CuIn5Te8 (space group C2) | r2SCAN+rVV10 | computed band gap: 0.53 eV [measured: CuIn5Te8 (alloy, I-42m): band gap 0.94 eV (UV-vis absorption)]
AgCrLiO4 (space group Cmcm, orthorhombic) | HSE06 | computed band gap: 2.47 eV
Al3NiPt (space group C2/m, monoclinic) | r²SCAN | computed band gap: 0.00 eV
Ag3AsS4 (space group Pmn21) | HSE06 | computed band gap: 1.57 eV
BaBr4Ra (space group P4/mmm, tetragonal) | an optimally tuned hybrid with spin-orbit coupling | computed band gap: 7.34 eV
GeLi5N3 (space group Imm2, orthorhombic) | HSE06 | computed band gap: 3.06 eV
HgO2Sr (space group P63/mmc, hexagonal) | HSEsol | computed band gap: 3.95 eV
AgAu (space group I41/amd, tetragonal) | r²SCAN | computed band gap: 0.00 eV
Br5Ra2Tl (space group I4/mcm, tetragonal) | r2SCAN+rVV10 | computed band gap: 3.76 eV
RbPdCrF6 (space group Imma) | r2SCAN+U | computed band gap: 1.64 eV
BaLu2O5Zn (space group Pnma, orthorhombic) | HSE06 | computed band gap: 4.65 eV
MgSnY (space group I4/mmm, tetragonal) | r²SCAN | computed band gap: 0.00 eV
Cs3LaBr6 (space group R3) | r2SCAN0 | computed band gap: 6.70 eV
Ca2ZrO4 (space group Cmc21) | HSE06 | computed band gap: 4.60 eV
K2O2Pd (space group Immm, orthorhombic) | r2SCAN+rVV10 | computed band gap: 1.83 eV
Li2Se4SiZn (space group Pc, monoclinic) | HSEsol | computed band gap: 3.72 eV
BeMg2N2 (space group P21/c, monoclinic) | r²SCAN | computed band gap: 2.22 eV
Au4BeCs2 (space group F-43m, cubic) | HSE06 | computed band gap: 0.00 eV
carbon (space group Fmmm, orthorhombic) | HSE06 | computed band gap: 0.00 eV [measured: C (diamond, Fd-3m): band gap 5.5 eV (298 K)]
LuHO (space group P4/nmm) | HSE06 | computed band gap: 2.39 eV
trirutile nickel(II) antimonate | r2SCAN+rVV10 | computed band gap: 1.07 eV [measured: NiSb2O6 (tetragonal trirutile, P42/mnm): band gap 3.2 eV (powder, nanostructure, UV-vis absorption)]
InGePN4 (space group I-4) | HSE06 | computed band gap: 3.68 eV
disodium carbonate (space group P63/mmc, hexagonal) | HSE06 | computed band gap: 5.13 eV
Mg3O6W (space group R-3, rhombohedral) | HSE06 | computed band gap: 4.83 eV